Experimentally, Ga1.5Al0.5O3 (alloy, monoclinic beta, C2/m) has a band gap of 5.15 eV (film, XPS energy loss onset). r2SCAN meta-GGA gives ordered Ga$_{1.5}$Al$_{0.5}$O$_3$ (space group Cm) a calculated smallest direct gap of 3.163 eV. PET-MAD-S 1.6 (machine-learned potential) gives PbSn$_4$Se$_5$ (space group I4/mmm) a cell volume per atom of 28 Å³/atom. MACE-MPA-0 (machine-learned potential) predicts that Ba$_3$P (space group P6$_3$/mcm) (remark: without LO-TO splitting) has a highest phonon wavenumber at q = 0 (without LO–TO splitting) of 234 cm⁻¹. r2SCAN meta-GGA predicts that ordered PbTi$_{0.5}$Zr$_{0.5}$O$_3$ (space group P4/mmm) has a formation energy from the elements of -2.6 eV per atom. vdW-DF predicts that AuO2 (space group Cmcm) has a formation energy from the elements of 0.2 eV per atom. DFT (PBEsol) predicts that HfNbCN (space group R3m) has a calculated density of 10.97 g/cm3, an avg. NN distance r$_{NN}$ of 2.227 Å, an a-axis length of 3.164 Å, a lattice constant c of 15.57 Å and a mean distance between the hafnium site and the 6 closest atoms of 2.248 Å. GFN1-xTB (tight binding) gives SnSi5Ge6 (space group Pmm2) (remark: doubtful: the gap is so narrow that the bands may be inverted) a reciprocal of the direction-averaged inverse hole effective mass of 0.306 mₑ. MACE-MPA-0 (machine-learned potential) predicts that Sn$_2$Mg$_3$As$_2$O$_2$ (space group I4/mmm) has a lowest q = 0 optical phonon frequency ν$_{opt}$ (minus sign if imaginary) of -182.4 cm⁻¹. MACE-MPA-0 (machine-learned potential) gives MnFePt (space group I4mm) a bulk elastic modulus of 126 GPa. DFT (PBE) predicts that Pr$_2$YFe$_{13}$C$_2$ (space group P6/mmm) has a formation energy from the elements of 0.0 eV per atom. TPSS predicts that CdZn3Se4 (space group P-43m) (remark: doubtful: it includes the strain energy of another functional's geometry) has a formation energy from the elements of -0.6 eV per atom. DFT (PBEsol) gives ordered In$_{0.5}$Al$_{0.5}$Te (space group R-3m) (uniaxial [11-20] strain of +2.4%) a cell volume per atom of 28 Å³/atom. In experiments on Ni (Fm-3m), the saturation moment per atom is 0.616 μB. DFT (PBE) gives hcp Ni (collinear AFM, moments changing sign from one (0001) plane to the next) a net magnetic moment μ of 0.0 Bohr magnetons per atom. DFT (PBE) gives W$_2$MoO$_9$ (space group Cmmm) ((001) biaxial strain, ε = +0.75%) (remark: doubtful: the gap is so narrow that the bands may be inverted) an electron effective mass m* of 0.24 mₑ. DFT-LDA gives NbW3Se8 (space group P-6m2) (remark: doubtful: it includes the strain energy of another functional's geometry) a formation energy from the elements of -0.7 eV per atom. When unstrained CdGa2Se4 (I-4) is measured, the electron mass is 0.14 m_e (single crystal, 13 K, analysis of measured exciton spectra). rSCAN predicts that defect chalcopyrite CdGa$_2$Se$_4$ (-3% (001) biaxial strain, out-of-plane dimension fixed) has an electron effective mass m* of 0.17 mₑ. Experiment gives MnAs (Pnma) a volume of 16.73 Å³/atom (diffraction). PET-OMat-S (machine-learned potential) gives alpha-MnAs (space group P63/mmc) a cell volume per atom of 16 Å³/atom. r2SCAN+D3(BJ) predicts that InB$_4$N$_3$As$_2$ (space group Cm) has a mean distance between the indium site and the 2 closest atoms of 2.145 Å. DFT-LDA predicts that WMoS4 (space group P-6m2) (+2% biaxial strain in the (0001) plane) has a cell volume per atom of 18 Å³/atom. DFT (PBEsol) gives an isolated sheet of ordered In$_{0.5}$Ga$_{0.5}$S$_{0.25}$Se$_{0.75}$ (isotropic in-plane strain of +0.75%) (remark: doubtful) an ionization energy of 5.9 eV. LAK gives CuSnO$_2$ (space group I4mm) (remark: doubtful: it includes the strain energy of another functional's geometry) a formation energy from the elements of -1.1 eV per atom. PBE+D3(BJ) predicts that ordered W$_{0.25}$Mo$_{0.75}$S$_2$ (space group Imm2) ((010) biaxial strain, ε = +0.5%) has an a-axis length of 3.166 Å, a unit-cell edge length b of 24.12 Å, a lattice constant c of 5.483 Å, a calculated density of 5.775 g/cm3, an avg. NN distance r$_{NN}$ of 2.403 Å and a shortest S–neighbor distance in the first coordination shell of 2.402 Å. DFT (PBE) gives TiMoSi$_4$ (space group Amm2) an a-axis length of 3.564 Å, a unit-cell edge length b of 3.485 Å, a lattice constant c of 13.81 Å, a calculated density of 4.959 g/cm3, an avg. NN distance r$_{NN}$ of 2.499 Å and a shortest Mo–neighbor distance in the first coordination shell of 2.607 Å. WC predicts that ordered Ta$_{0.5}$Nb$_{0.5}$C (space group P-6m2) (+1.5% (0001) biaxial strain, out-of-plane dimension fixed) has a calculated band gap of 0.0 eV.